Simulation summary

Crystal, Space group, Functional, Remark, ΔHf [eV per atom], experiment
InGa₂B₂As₅, "R3m, no. 160", optB88-vdW, doubtful: it includes the strain energy of another functional's geometry, 0.1, -
RbICl2, P63/mmc, PET-OMAD-S+D3(BJ) (machine-learned potential), -, -1.3, "RbICl2 (Pnma): formation enthalpy -491.3 kJ/mol (powder, reaction calorimetry with aqueous silver nitrate)"
SrIn₂P₂, "P6₃/mmc, no. 194", r²SCAN+SOC, doubtful: it includes the strain energy of another functional's geometry, -0.8, -
Pb₂H₂O₂ClBr, "P3m1, no. 156", PBEsol, -, -1.1, -
LaYW₂N₆, "Amm2, no. 38", optB88-vdW, -, -1.3, -
TaTi₂MoP₄, "Pmm2, no. 25", PBEsol, -, -1.0, -
Sr2NH, P-3m1, PET-MAD-S 1.6 (machine-learned potential), -, -0.7, -
ScGaAlN₃, "Imm2, no. 44", LDA, doubtful: it includes the strain energy of another functional's geometry, -1.3, -